- CsCd2PCl2 in #115: hybrid DFT (HSE06) calculated min. direct gap 2.57 eV
- NdCu2O4 in C2/c: DFT-PBE E_form -1.59 eV/atom
- Si2CNF in Pca21: r2SCAN+rVV10 shear elastic modulus 55 GPa, Young's modulus 132 GPa
- Li2SnN2 in P-3m1: DFT-PBE net magnetic moment μ 0.00 Bohr magnetons per atom
- CsSrSb in #129: DFT-PBE E_form -0.81 eV/atom
- Ag2UCl6 in P-3: r2SCAN+rVV10 atomic volume 21.8 Å³/atom
- Cs2BiGaBr6 in #225: rev-vdW-DF2 E_form -1.21 eV/atom
- Na3Cd2Cl7 in #166: HSE06+D3 net magnetic moment μ 0.00 Bohr magnetons per atom
- SnP2Se6 in #146, start: r²SCAN: G0W0@r2SCAN minimum direct band gap Eg (G0W0 on r2SCAN) 1.75 eV, energy of the minimum direct gap above Eg in r²SCAN-based G₀W₀ 0.23 eV
- TlAsSe2 in #166: r2SCAN+rVV10 atomic volume 25.3 Å³/atom; vs measured: TlAsSe2 (P21/c): volume 27.29 Å³/atom (293 K, diffraction)
- MgMn5As4 in #8: DFT (r2SCAN) net magnetic moment μ 0.00 Bohr magnetons per atom
- CaPdZn in #62: DFT (r2SCAN) calculated density 5.88 g/cm3, ΔE vs. competing phases -16 meV per atom, atomisation energy per atom 3.20 eV/atom, N(EF) 0.35 per eV per atom
- LaGdAgSbTe2 in #63: DFT (r2SCAN) E_form -1.26 eV/atom
- Tl4Ba3O5 in #160: hybrid DFT (HSE06) calculated energy gap 1.83 eV
- Sc3Zr5Co4Si8 in #6: DFT (r2SCAN) net magnetic moment μ 0.07 Bohr magnetons per atom
- Mg3VO4 in #166: DFT (r2SCAN) net magnetic moment μ 0.00 Bohr magnetons per atom